Calculated properties

LDA gives Mo3AsP2 in R32 a density of states within about 0.4 eV of the Fermi level of 0.449 states/eV per atom.
r2SCAN gives TiTa₂Se₄ in C2/m a net magnetic moment of 0.19 μB per atom.
PBEsol gives ZrFeH in Pmma a volume of 11.1 Å³ per atom.
r2SCAN gives In₃Se in R3̄m a lattice constant a of 3.993 Å and a lattice constant c of 23.26 Å.
PBEsol predicts that SrIrGaO₆(112̄0) surface in P312 (d_slab = 7.7 Å) has a work function of 5.87 eV.
HSE06 predicts that cadmium on the palladium site (site 4 of 4) in Sc₃Pd₇ in P1̄ (1 of 21 replaced) has a density of states within about 0.4 eV of the Fermi level of 0.242 states/eV per atom.
r2SCAN predicts that a neutral iridium vacancy in Cr₅Ir in P4/mmm (24-site supercell) (remark: doubtful) has a density of states within about 0.4 eV of the Fermi level of 0.554 states/eV per atom, a spin polarisation near the Fermi level of 50.05 %, a net spin moment of the cell of 11.48 μB and a largest spin moment on one atom of 2.853 μB.
HSE06 gives a neutral titanium vacancy (12-fold site) in Ti₆CuGa₂ in P6̄2m (27-atom supercell, referenced to the pure elements) (remark: doubtful: it includes the strain energy of another functional's geometry) a formation energy of 2.32 eV.
PET-OMAD-S (machine-learned potential) gives the (110) surface of ScHfAu4 in P4/mmm (5.0 Å film) a surface energy of 1.23 J/m².
PBEsol gives the (101) surface of gadolinium oxytelluride (Gd₂O₂Te) in I4/mmm (d_slab = 11.2 Å) an electron affinity of 1.84 eV.
PBEsol predicts that germanium on the gallium site (site 3 of 4) in CaNi₄Ga₈ in C2/m (1 of 16 replaced) has a density of states within about 0.4 eV of the Fermi level of 0.367 states/eV per atom.
PBEsol predicts that neutral tellurium on the mercury site (next to 2 S and 2 Te) in Hg₂Zn₂STe₃ in Cm (32-atom supercell, referenced to the pure elements) has a formation energy of 1.41 eV.
LDA predicts that Sr4CaB3PN5 in P4/mmm (close pair) (remark: doubtful: it includes the strain energy of another functional's geometry) has an interaction energy of the pair (negative for attraction) of 1.983 eV.
LDA gives tin on the aluminum site in L12 uranium trialuminide (1 of 24 replaced) (remark: not the ground state; doubtful) a net spin moment of the cell of 15.75 μB.
PBEsol gives Sc₂In₂Al₂GaN₇ in Cm (remark: doubtful: the cell and its end members may not have kept one structure) an energy of mixing from Sc2In2Ga3N7 and Sc2In2Al3N7 in the Cm structure of 2.018 meV/atom.
DD-RSH-CAM gives neutral tellurium on the mercury site (4-fold site) in Hg₂TeBr₃ in P2₁/c (24-site supercell) a calculated widest gap near the Fermi level of 2.162 eV and a calculated gap between filled and empty levels of 2.162 eV. In the lab, undoped Hg2TeBr3 (P21/c) shows a band gap of 2.03 eV (optical absorption edge).